DFT results

At the SevenNet-l3i5+D3(BJ) (machine-learned potential) level, InFBrI (R3m) shows a volume of 25.3 Å³ per atom.

At the r2SCAN level, CdZn2SeS2 (Cc) shows a volume of 22.4 Å³ per atom.

At the BEEF-vdW level, Tl2Pb2S3 (C2/m) (+2% biaxial strain in the (001) plane) shows a volume of 32.5 Å³ per atom.

At the optPBE-vdW level, In2BNP2 (Cm) (under uniaxial strain of -2.25% in the [001] direction) shows a volume of 17.5 Å³ per atom.

According to r²SCAN+D3(BJ), ZrVN2 (Pmma) has a volume of 10.5 Å³ per atom.

At the PBEsol level, the cesium lithium iridium chloride Cs2LiIrCl6 (Fm-3m) shows a volume of 24.9 Å³ per atom.

According to r2SCAN, Cu2TeS (Cmc2_1) has a volume of 20.7 Å³ per atom.

According to r2SCAN, 3C-AlN (under uniaxial strain of -3% in the [110] direction) has a volume of 10.3 Å³ per atom. When unstrained AlN (P63mc) is measured, the volume is 10.43 Å³/atom (diffraction).